First-principles data

TiLaO$_{2}$S (P4/mmm, No. 123), 8 GPa
functional: GGA-PBE
relative volume change: -5.370 %

cobalt triphosphide (Im$\bar{3}$, No. 204), -0.75% (111) biaxial strain
functional: GGA-PBE
calculated band gap: 0.00 eV
lab value: unstrained CoP3 (skutterudite, Im-3): band gap 0.43 eV (298 K)

FeAlNi$_{2}$ (P4/mmm, No. 123), fixed Ni$_{2}$MnFe cell
functional: r²SCAN
electronic DOS in a window of about ±0.2 eV centered on the Fermi energy: 0.541 states/eV per atom
mean Fermi velocity ⟨v$_{F}$⟩: 4.188 10⁵ m/s
spin polarization ratio near the Fermi energy: -40.74 %
highest spin magnetic moment among all atomic sites: 3.080 Bohr magnetons

AgCuHg (Imma)
functional: PW91
heat of formation: -0.03 eV atom⁻¹

Tl$_{2}$ZnNa$_{6}$ (C2/m, No. 12)
functional: PET-MAD-S 1.6 (machine-learned potential)
remark: doubtful; without LO-TO splitting
highest optical phonon frequency at Γ: 199 cm^-1

LaIn2N3 (P-3m1)
functional: GGA-PBE
remark: doubtful: the gap is so narrow that the bands may be inverted
electron effective mass: 0.12 m_e

CdMnTe2 (Cm), +0.75% biaxial strain in the (001) plane
functional: PBEsol0
remark: doubtful: the step to a band edge, which was taken from another method's bands, may not hold here
calculated band gap: 2.73 eV
lab value: unstrained CdMnTe2 (alloy, F-43m): band gap 2.2 eV (293 K, optical absorption edge)

Zn$_{2}$Mg$_{3}$O$_{5}$ (R$\bar{3}$m, No. 166)
functional: vdW-DF2
electron effective mass: 0.30 m_e

NbSeTe (P3m1, No. 156), +0.75% (0001) biaxial strain
functional: LDA
calculated band gap: 0.00 eV

half-Heusler PdScSb
functional: r²SCAN
average volume per atom: 21.3 Å³ per atom

InAl$_{5}$N$_{6}$ (P31m, No. 157)
functional: HSE
calculated minimum direct band gap: 4.198 eV

WSTe (P$\bar{3}$m1, No. 164), -1.5% (0001) biaxial strain
functional: PBE+D3(BJ)
remark: without LO-TO splitting
highest optical phonon frequency at Γ: 407 cm^-1

MoHfS$_{3}$Te (P3m1, No. 156)
functional: PBE+D3(BJ)
average volume per atom: 20.4 Å³ per atom

HfTiN2 (P-6m2)
functional: r2SCAN+rVV10
electronic DOS in a window of about ±0.2 eV centered on the Fermi energy: 0.471 states/eV per atom
mean Fermi velocity ⟨v$_{F}$⟩: 3.128 10⁵ m/s
spin polarization ratio near the Fermi energy: 23.97 %
highest spin magnetic moment among all atomic sites: 0.611 Bohr magnetons

ThB2C (R-3m)
functional: MACE-MPA-0 (machine-learned potential)
minimum optical phonon frequency ω$_{min}$ at the Γ point (imaginary modes negative): 81.39 cm^-1

TiZrN$_{2}$ (P4/mmm, No. 123), uniaxial [001] strain of -1.5%
functional: GGA-PBE
length of lattice vector a: 3.160 Å
unit-cell parameter c: 4.372 Å
ρ: 6.355 g/cc
average nearest-neighbor distance: 2.186 Å
shortest Ti–X distance (X in the first shell): 2.186 Å
maximum distance from Ti to its first-shell neighbors: 2.235 Å

TiMg$_{2}$GeO$_{6}$ (R3, No. 146)
functional: r²SCAN
remark: doubtful
electron effective mass: 2.42 m_e

HgCdSTe (P3m1, No. 156), +2% (0001) biaxial strain
functional: r2SCAN+rVV10
average volume per atom: 30.8 Å³ per atom

MgBe$_{3}$O$_{4}$ (Pm, No. 6)
functional: HSE06@PBE
calculated minimum direct band gap: 7.415 eV

cubic SrRuO3 (Pm-3m), at 5 GPa
functional: HSE
highest spin magnetic moment among all atomic sites: 1.102 Bohr magnetons
lab value: SrRuO3 (Pnma): ordered moment 1.4 μB (for Ru, at a low temperature, by neutron diffraction, on a powder)

ReHfS$_{2}$Se$_{2}$, atomically thin sheet
functional: GGA-PBE
electronic DOS in a window of about ±0.2 eV centered on the Fermi energy: 0.263 states/eV per atom

GaScO$_{3}$ (R32, No. 155), R32 configuration, 12% heteroatomic pairs
functional: MACE-MPA-0 (machine-learned potential)
average volume per atom: 11.0 Å³ per atom

Ti$_{2}$MnCdO$_{6}$ (R3, No. 146), +1.5% biaxial strain in (0001), no Poisson relaxation
functional: LDA+U
highest spin magnetic moment among all atomic sites: 4.581 Bohr magnetons

tetragonal silicon disulfide (I$\bar{4}$2d, No. 122)
functional: PBE+D3(BJ)
relative energy E$_{rel}$ (reference: Ibam structure): -5.45 meV/atom

SnSi$_{7}$ (Cm, No. 8)
functional: HSE
calculated band gap: 0.79 eV

Ti$_{2}$WSe$_{6}$ (C2/m, No. 12)
functional: GFN1-xTB (tight binding)
remark: doubtful: it relaxed to a cell whose proportions differ from the given one's by over 8%
minimum optical phonon frequency ω$_{min}$ at the Γ point (imaginary modes negative): -54.46 cm^-1

PbSiO4 (Pmn21)
functional: MACE-MPA-0 (machine-learned potential)
average volume per atom: 11.1 Å³ per atom

CrZn$_{3}$Ni$_{3}$O$_{8}$ (C2/m, No. 12)
functional: PBE+U
net magnetization: 0.00 μ_B/atom

smithsonite (zinc carbonate) (R$\bar{3}$c, No. 167), +0.8% (0001) biaxial strain
functional: GGA-PBEsol
electron effective mass: 0.66 m_e

GeBiSb$_{3}$Se$_{7}$ (P3m1, No. 156)
functional: LDA
incompressibility: 51 GPa

Sn$_{2}$Cd$_{2}$AsP$_{3}$ (Fmm2, No. 42)
functional: GGA-PBE
average volume per atom: 26.9 Å³ per atom

Al$_{2}$Ga$_{2}$N$_{2}$AsP (P2, No. 3), +1.5% (001) biaxial strain
functional: AM05
remark: doubtful
electronic DOS in a window of about ±0.2 eV centered on the Fermi energy: 0.104 states/eV per atom